LiLuSTe(11-20) slab (P3m1), 12.2 Å film by PBEsol => computed band-gap energy 1.84 eV
orthorhombic LuFeO3 (Pnma), (100) surface, 11.0 Å film by PBEsol => computed band-gap energy 0.00 eV; vs experiment: LuFeO3 (Pnma): optical gap = 2.06 eV (taking the gap as direct, at an unstated temperature, from a Tauc plot of absorbance, on a powder)